First-principles data

Task: estimate the PBEsol+U result for cubic perovskite lead hafnate.
Answer: average volume per atom 13.9 Å³ per atom
When PbHfO3 (Pbam) is measured, the volume is 14.12 Å³/atom (diffraction).

Task: estimate the PBE+D3(BJ) result for the lanthanum aluminum arsenide La2AlAs3 (#187) (under an applied pressure of 0.5 GPa).
Answer: density of states within about 0.2 eV of the Fermi energy 0.497 states/eV per atom

Q: What does hybrid DFT (HSE06) give for SnSSe (#8)?
A: The calculated bandgap energy is 1.25 eV.
Measurements on SnSSe (alloy, P-3m1) find a band gap of 1.59 eV (nanostructure, diffuse reflectance).

Q: What does DFT (PBEsol) give for CaTiAsBr (#25)?
A: The net magnetic moment μ is 0.44 μ_B/atom.

Task: estimate the r²SCAN+rVV10 result for 1T-TiTe2 (P-3m1) (+3% biaxial strain in the (0001) plane) (remark: without LO-TO splitting).
Answer: highest phonon wavenumber at q = 0 (without LO–TO splitting) 254 cm-1

Q: What does DFT (PBEsol) give for Li5SbO5 (#12) (remark: without LO-TO splitting)?
A: The highest phonon wavenumber at q = 0 (without LO–TO splitting) is 687 cm-1.

Q: What does DFT (PBEsol) give for the strontium zirconium lead oxide Sr2ZrPbO6 (#99)?
A: The formation energy from the elements is -2.49 eV/atom.

Task: estimate the PET-OMat-S (machine-learned potential) result for the gallium scandium hydride GaSc2H9 (#164).
Answer: average volume per atom 13.2 Å³ per atom

Q: What does PET-OMat-S (machine-learned potential) give for MoSi2C3 (#156)?
A: The lowest zone-center optical phonon frequency (negative if imaginary) is 57.53 cm-1.

Task: estimate the DFT (PBE) result for an ultrathin sheet of germanium monoselenide.
Answer: orientationally averaged effective hole mass (harmonic average) 0.212 m0

Q: What does DFT (PBE) give for tetragonal LLTO (LaLiTi2O6)?
A: The bulk modulus B_0 is 180 GPa.

Task: estimate the DFT (PBEsol) result for In2GaAlP4 (R3m).
Answer: density 4.104 g cm⁻³, mean NN distance 2.418 Å, lattice parameter a 4.005 Å, unit-cell parameter c 39.34 Å and mean P-site bond distance (CN = 4) 2.456 Å

Q: What does GFN1-xTB (tight binding) give for GaB4N3As2 (#8) (remark: doubtful: it relaxed to a cell whose proportions differ from the given one's by over 8%)?
A: The orientationally averaged effective hole mass (harmonic average) is 0.815 m0.

Task: estimate the hybrid DFT (HSE06) result for orthorhombic iron disulphide (+3% (001) biaxial strain, out-of-plane dimension fixed).
Answer: calculated bandgap energy 1.95 eV

Q: What does DFT (r2SCAN) give for AlB5N6 (#189) (ε_[1-100] = +1.5%, uniaxial) (remark: doubtful)?
A: The electron band mass is 0.75 m0.

Task: estimate the PBE0@PBE result for NaHTa2O6 (#146).
Answer: calculated bandgap energy 6.16 eV